CoCrV4 (space group No. 123) by DFT (r2SCAN) => density of states within about 0.4 eV of the Fermi level 0.996 states/eV per atom
TiNbAlN (space group P-6m2), neutral N vacancy, 32-atom cell by DFT (PBEsol) => density of states within about 0.4 eV of the Fermi level 0.492 states/eV per atom
Si4C3Ge (space group No. 31), neutral Si vacancy (V_Si) (next to 3 C), simulation box of 32 atoms by optB88-vdW => density of states within about 0.4 eV of the Fermi level 0.112 states/eV per atom
Rh3Mn2La (space group No. 191), neutral Mn vacancy (V_Mn), simulation box of 36 atoms by r²SCAN+rVV10 => density of states within about 0.4 eV of the Fermi level 0.708 states/eV per atom, spin polarisation near the Fermi level 8.67 %, net spin moment of the cell 41.77 μB, largest spin moment on one atom 3.774 μB
Ga8Ag3Y3 (space group No. 12) by r²SCAN-L => density of states within about 0.4 eV of the Fermi level 0.286 states/eV per atom
Bi2SnBa2 (space group No. 127) by hybrid DFT (HSE06) => density of states within about 0.4 eV of the Fermi level 0.394 states/eV per atom
Pd2SrP4 (space group No. 139) by vdW-DF-C09 => density of states within about 0.4 eV of the Fermi level 0.236 states/eV per atom, shear modulus (Hill average) 30.57 GPa, Young's modulus (Hill average) 83.29 GPa, elastic constant C11 175.3 GPa, elastic constant C12 52.25 GPa, elastic constant C13 77.38 GPa
Pd5FeSb (space group No. 123) by DFT (r2SCAN) => density of states within about 0.4 eV of the Fermi level 0.392 states/eV per atom, largest spin moment on one atom 3.585 μB
L12 AlPt3 by N12-SX => density of states within about 0.4 eV of the Fermi level 0.405 states/eV per atom
Nb2TaSi6 (space group No. 21), In incorporated on the Si sublattice (In_Si) (next to 2 Nb, 9 Si and 3 Ta), 1 out of 24 by DFT (r2SCAN) => density of states within about 0.4 eV of the Fermi level 0.296 states/eV per atom
RhRuBaP2 (space group No. 119) by hybrid DFT (HSE06) => density of states within about 0.4 eV of the Fermi level 0.285 states/eV per atom
InZnSc6 (space group No. 123), Cd incorporated on the Zn sublattice (Cd_Zn), 1 out of 4 by r²SCAN+SOC => density of states within about 0.4 eV of the Fermi level 1.336 states/eV per atom
hexagonal FeGe (space group P6/mmm), Be substituting for Ge (site 2 of 2), 1 in 18 by DFT (PBEsol) => density of states within about 0.4 eV of the Fermi level 0.794 states/eV per atom, spin polarisation near the Fermi level -53.67 %, net spin moment of the cell 23.61 μB, largest spin moment on one atom 1.448 μB
MoTi4C4N (space group No. 166), Bi incorporated on the Mo sublattice (Bi_Mo), 1 out of 4 by DFT (r2SCAN) => density of states within about 0.4 eV of the Fermi level 0.329 states/eV per atom
Ti2Si (space group No. 140), Ge incorporated on the Si sublattice (Ge_Si), 1 out of 8 by DFT (r2SCAN) => density of states within about 0.4 eV of the Fermi level 0.558 states/eV per atom
SnPd2SrAs (space group No. 129), neutral As vacancy (V_As), simulation box of 30 atoms by r²SCAN+rVV10 => density of states within about 0.4 eV of the Fermi level 0.454 states/eV per atom
AlGaNiRu (space group No. 47) by vdW-DF3-opt1 => density of states within about 0.4 eV of the Fermi level 0.336 states/eV per atom
Ir3VCa2 (space group No. 194), Ti incorporated on the vanadium sublattice (Ti_V), 1 out of 6 by DFT (r2SCAN) => density of states within about 0.4 eV of the Fermi level 0.681 states/eV per atom
Zr6Sc2Si (space group Immm) by DFT (PBEsol) => density of states within about 0.4 eV of the Fermi level 1.179 states/eV per atom, energy of mixing from Sc8Si and Zr8Si in the I4/mmm structure -0.989 meV/atom
Au2Ti (space group No. 139), Mg incorporated on the Au sublattice (Mg_Au), 10% Mg doping by DFT (r2SCAN) => density of states within about 0.4 eV of the Fermi level 0.568 states/eV per atom, spin polarisation near the Fermi level 48.93 %, net spin moment of the cell 3.434 μB, largest spin moment on one atom 0.770 μB
InAg2AuLa4 (space group No. 166), Tl incorporated on the In sublattice (Tl_In), 1 out of 4 by DFT (r2SCAN) => density of states within about 0.4 eV of the Fermi level 0.868 states/eV per atom
Cr2HgSe4 (space group No. 141) by r²SCAN-L => density of states within about 0.4 eV of the Fermi level 0.133 states/eV per atom, spin polarisation near the Fermi level 65.21 %, largest spin moment on one atom 3.023 μB [lab value: Cr2HgSe4 (Fd-3m): ordered moment = 3 μB (for Cr, 2 K, saturation magnetization per Cr ion)]
Al3Pt4MgCa2 (space group No. 115) by rMS-RPBEl => density of states within about 0.4 eV of the Fermi level 0.425 states/eV per atom
Sn3Cu2Ag (space group R-3c) by r²SCAN+SOC => density of states within about 0.4 eV of the Fermi level 0.336 states/eV per atom, energy of mixing from SnCu and SnAg in the P63/mmc structure 27.29 meV/atom
Hf2CSb (space group No. 194), neutral Hf vacancy (V_Hf), simulation box of 32 atoms by hybrid DFT (HSE06) => density of states within about 0.4 eV of the Fermi level 0.386 states/eV per atom
FeYC (space group No. 131), Lu incorporated on the Y sublattice (Lu_Y), 1 out of 8 by BLYP => density of states within about 0.4 eV of the Fermi level 0.832 states/eV per atom, spin polarisation near the Fermi level -28.95 %, net spin moment of the cell 7.876 μB, largest spin moment on one atom 1.156 μB
TaHf2Se3Te3 (space group No. 156) by r²SCAN+D3(BJ) => density of states within about 0.4 eV of the Fermi level 0.336 states/eV per atom
SnCuMgS4 (space group No. 74), neutral S vacancy (V_S) (next to 1 Cu, 2 Mg and 1 Sn), simulation box of 28 atoms by DFT (PBEsol) => density of states within about 0.4 eV of the Fermi level 0.502 states/eV per atom
Al7CaSr2 (space group No. 115) by OFR2 => density of states within about 0.4 eV of the Fermi level 0.401 states/eV per atom
Ta16AlGa (space group C2/m) by DFT (r2SCAN) => density of states within about 0.4 eV of the Fermi level 0.887 states/eV per atom
CoSc2Mg (space group No. 123), Zr incorporated on the Sc sublattice (Zr_Sc), 1 out of 16 by hybrid DFT (HSE06) (remark: doubtful: the average over energy may be far from the value at the Fermi level itself, and can even change the other way) => density of states within about 0.4 eV of the Fermi level 0.308 states/eV per atom, spin polarisation near the Fermi level 57.72 %
AgY2 (space group No. 189) by r²SCAN+rVV10 => density of states within about 0.4 eV of the Fermi level 0.794 states/eV per atom